Calculated properties

r2SCAN+rVV10 predicts that ordered PtSe₀.₅S₁.₅ [R3̄m, rhombohedral] has a cell volume per atom of 20.6 A^3/atom.
r2SCAN+rVV10 gives CaHf₂N₃ (calcium hafnium nitride) [P3̄m1, trigonal] a cell volume per atom of 12.4 A^3/atom.
r2SCAN+rVV10 predicts that intermetallic LiBaBi [P4/nmm, tetragonal] has a cell volume per atom of 32.2 A^3/atom.
r2SCAN meta-GGA gives Hf₆Be₂₂B (hafnium beryllium boride) [Fm3̄m, cubic] a cell volume per atom of 10.7 A^3/atom.
r2SCAN+D4 predicts that TaHg₂OF₅ [Amm2, orthorhombic] has a cell volume per atom of 18.6 A^3/atom.
In experiments on PbBr2 (Pnma), the volume is 30.34 Å³/atom (diffraction). r2SCAN+rVV10 gives PbBr₂ (lead bromide) [C2/m, monoclinic] a cell volume per atom of 32.0 A^3/atom.
In experiments on CaCu2Si2 (I4/mmm), the volume is 16.32 Å³/atom (diffraction). r2SCAN meta-GGA predicts that CaCu2Si2 [I4/mmm] has a cell volume per atom of 16.0 A^3/atom.
r2SCAN+rVV10 predicts that IrPoI [C2/m, monoclinic] has a cell volume per atom of 28.8 A^3/atom.